When Ag1 Au1 Mg2 in P4/mmm is calculated with DFT (LDA), the volume is 17 Å³ per atom. We ran DFT (PBE) on the (100) facet of O4 Ti1 V1 in I-4m2 (slab thickness = 3.8 Å) and found that its electron work function is 4.8 eV. We ran RPBE on the (10-10) facet of Ca2 F6 Pb1 in P-3m1 (slab thickness = 3.5 Å) and found that its E_vac − E_CBM is 3.1 eV. We ran HSE06@PBE on the (010) facet of Mg1 O2 Zn1 in Pmc2_1 (slab thickness = 16.8 Å) and found that its calculated smallest valence-to-conduction band gap at the same k-point is 3.471 eV. When Mg1 O2 Zn1 (alloy, P63mc) is measured, the band gap is 4.5 eV (film). When C2 Ge1 O4 Si3 in C2 is calculated with r2SCAN+D3(BJ), the average interlayer spacing is 6.065 Å. We ran DFT (LDA) on CdNiO2 in P3m1 and found that its lattice constant a is 3.254 Å, its c is 5.522 Å, its calculated density is 6.659 g/cm³, its average nearest-neighbor distance ⟨dNN⟩ is 1.950 Å and its closest atom–atom distance is 1.866 Å. When the (110) facet of Li1 Mn1 Pd2 in Fm-3m (slab thickness = 4.3 Å) is calculated with DFT (PBEsol), the average nearest-neighbor distance ⟨dNN⟩ is 2.598 Å, the extent of the slab's atomic coordinates along the surface normal is 2.857 Å and the closest atom–atom distance is 2.563 Å. When the (100) facet of C1 Ge1 Si2 in P-4m2 (slab thickness = 15.6 Å) is calculated with DFT (PBE), the electron work function is 4.3 eV. We ran DFT (PBE) on the (11-20) facet of Hg1 Se2 Zn1 in P3m1 (slab thickness = 6.3 Å) and found that its ionization potential is 5.7 eV. We ran MACE-MPA-0+D3(BJ) (machine-learned potential) on In1 O3 Sc1 in R-3 and found that its volume is 12 Å³ per atom. We ran DFT (PBE) on Pd2GeSi in Pmc21 and found that its Hill shear modulus is 47.06 GPa and its Hill Young's modulus EH is 126.5 GPa. When sodium lanthanum titanate in Cmmm is calculated with PW91 (remark: doubtful: it includes the strain energy of another functional's geometry), the heat of formation is -3.2 eV per atom.